Q: What does r2SCAN+rVV10 give for an antimony dopant on a selenium site (site 8 of 9) in ordered SnS0.2Se1.8 (P3m1, No. 156) (on 1 of 27 sublattice sites)?
A: The calculated gap between the highest occupied and lowest unoccupied levels is 0.000 eV.

Task: estimate the vdW-DF result for As substituting for Ge (next to 2 Ni, 3 Pd and 1 Pt) in PtPd2NiGe4 (Pm) (12.5% As).
Answer: density of states within about 0.4 eV of the Fermi energy 0.352 states/eV per atom

Q: What does PET-MAD-S 1.6 (machine-learned potential) give for the neutral selenium vacancy (next to 3 Nb) in WNbS2Se2 (P3m1, No. 156) (24-atom host supercell, chemical potentials taken from the elemental phases) (remark: doubtful: it includes the strain energy of another functional's geometry)?
A: The E_f is 2.32 eV.

Q: What does LDA give for a neutral Si-on-Sn antisite (next to 1 Ge and 3 Si) in SnGeSi (P3m1) (24-atom cell, from the pure elements) (remark: doubtful: it includes the strain energy of another functional's geometry)?
A: The E_f is 0.04 eV.

Q: What does PET-OMat-S (machine-learned potential) give for the neutral sulfur vacancy (6-fold site) in BiScSTe2 (R3m, No. 160) (30-atom host supercell, chemical potentials taken from the elemental phases) (remark: doubtful: it includes the strain energy of another functional's geometry)?
A: The E_f is 3.60 eV.

Task: estimate the PBE result for PdNi3Si4 (P2_1/m, No. 11).
Answer: shortest nearest-neighbor distance 2.233 Å

Task: estimate the PBEsol result for an ultrathin sheet of SnSSe.
Answer: a-axis lattice constant 3.720 Å, mean nearest-neighbour distance 2.623 Å, geometric thickness (center to center of the outermost atoms) 3.061 Å and average bond length from Sn to its 6 closest atoms 2.638 Å

Q: What does PBE give for the (001) surface plane of C54 titanium disilicide (Fddd, No. 70) (thickness t = 10.7 Å)?
A: The workfunction is 3.68 eV.
In the lab, TiSi2 (Fddd) shows a work function of 3.95 eV.

Q: What does LAK give for 12R-lead iodide (R-3m, No. 166)?
A: The calculated Eg is 2.73 eV.
Experimentally, PbI2 (P-3m1) has a band gap of 2.55 eV (a direct gap, at about 4 K, from the exciton series).

Task: estimate the PBEsol result for AgW3 (Fm-3m) (remark: doubtful: the cell and its end members may not have kept one structure).
Answer: enthalpy of mixing ΔH_mix with respect to pure Im-3m tungsten and Im-3m silver 662.2 meV/atom

Task: estimate the MS2 result for InGa3Se4 (Cm) (remark: doubtful: it includes the strain energy of another functional's geometry).
Answer: E_f -0.56 eV/atom

Q: What does PBEsol give for a barium dopant on a rubidium site (next to 4 As, 4 Ca, 4 Rb and 2 Sb) in Rb2Ca2AsSb (P4mm, No. 99) (+1.5% biaxial strain in the (001) plane, 1/8 doping) (remark: doubtful)?
A: The total magnetization of the cell is 0.460 μB and the largest on-site spin moment is 0.037 μB.

Task: estimate the PBEsol result for CaH2 (calcium hydride) (Fm-3m, No. 225).
Answer: a-axis lattice constant 5.364 Å, density 1.811 g/cm³, mean nearest-neighbour distance 2.323 Å and shortest nearest-neighbor distance 2.323 Å
Experiment gives CaH2 (orthorhombic, Pnma) a density of 1.9 g/cm³ (calculated from unit cell).

Task: estimate the SevenNet-l3i5 (machine-learned potential) result for Ga3Al3As5P (Cm, No. 8).
Answer: E_f -0.44 eV/atom

Q: What does r2SCAN+rVV10 give for a sheet of PbBr2 (R-3m) (1 layer)?
A: The E_vac − E_CBM is 4.11 eV.

Task: estimate the PET-OMat-S (machine-learned potential) result for a cobalt dopant on a silicon site (site 6 of 8) in SnSi2 (P3m1, No. 156) (on 1 of 32 sublattice sites).
Answer: substitutional energy 1.35 eV